Calculated properties

- orthorhombic dimolybdenum carbide: vdW-DF-cx a 4.711 angstrom, b 6.025 angstrom, cell length c 5.193 angstrom [experiment: a = 4.737, b = 6.032, c = 5.202 Å (powder XRD, on the paper's own axes)]
- Ag7PbP3S12 (P21/c): BEEF-vdW (remark: it relaxed far from the starting structure) ΔEf -0.24 eV/atom
- perovskite KNiF3 (Pm-3m): revPBE compression modulus 64 GPa [experiment: bulk modulus 85.07 GPa (perovskite, 298 K, adiabatic, ultrasonic pulse)]
- EuP2Zn2 (P-3m1): PBE0 mean atomic volume 20.2 Å³ per atom
- InI (Cmcm): AM05 mean atomic volume 36.0 Å³ per atom [experiment: volume 37.20 Å³/atom (diffraction)]
- clinopyroxene CrGe2LiO6 (P21/c): rVV10 mean atomic volume 11.2 Å³ per atom [experiment: volume 10.79 Å³/atom (295 K, diffraction)]
- BaCuSF (P4/nmm): SCAN ΔEf -2.29 eV/atom
- AgBiP2Se6 (R-3): r2SCAN-L a 6.723 angstrom, cell length c 41.615 angstrom [experiment: a = 6.644, c = 39.636 Å (powder X-ray diffraction)]